{"compound": "Ga₃Na₄Ge", "space_group": "Pmm2", "method": "AM05", "calculated band gap [eV]": 0.00}
{"compound": "C₄Cl₃CoO₄Ge", "space_group": "R3", "method": "HSE06+D3", "calculated band gap [eV]": 4.67}
{"compound": "Zn₃Ni₄Mg", "space_group": "P4/mmm", "system": "at the lattice parameters of MgPd₄Zn₃", "method": "r2SCAN", "calculated band gap [eV]": 0.00}
{"compound": "SnPd₃", "space_group": "P6₃/mmc", "method": "LDA (VWN)", "calculated band gap [eV]": 0.00}
{"compound": "CuLaF₆", "space_group": "R3̄m", "method": "r2SCAN", "calculated band gap [eV]": 1.44}
{"compound": "wurtzite ZnTe", "space_group": "P63mc", "method": "HSE12s", "calculated band gap [eV]": 2.32, "experiment": "ZnTe (P63mc): band gap 2.3 eV (nanostructure, micro-photoluminescence of single nanowires at room temperature)"}
{"compound": "C₅₂H₆₂Si₂", "space_group": "P1̄", "system": "at 3 GPa", "method": "HSE06+D3(BJ)", "calculated band gap [eV]": 0.77}
{"compound": "Ti₂AgLi₃Cs₄Te₈", "space_group": "C2", "method": "B3LYP", "calculated band gap [eV]": 2.47}